{"formula": "HfZr2TiO8", "sg": "P-42m", "case": "-1.5% isotropic strain within the (001) plane", "xc": "DFT (PBE)", "volume [Å³/atom]": 11}
{"formula": "FeCoNi", "sg": "P3m1", "case": "+1% uniaxial strain along [0001]", "observed": "unstrained Fe0.3333Co0.3333Ni0.3333 (alloy, Fm-3m): saturation moment per atom = 1.7 μB (5 K, SQUID magnetometry)", "xc": "DFT-LDA", "net moment [μB/atom]": 1.4}
{"formula": "Zn2SnO4", "sg": "Pbam", "case": "-0.5% isotropic strain within the (001) plane", "xc": "PBE+D3(BJ)", "theoretical band gap [eV]": 1.4}
{"formula": "ordered Ga1.5Al0.5O3", "sg": "Cm", "case": "-1% uniaxial deformation along [010]", "xc": "PET-OMat-S+D3(BJ) (machine-learned potential)", "energy relative to the unstrained cell [meV/atom]": 0.953, "uniaxial stress, positive in tension [GPa]": -2.935}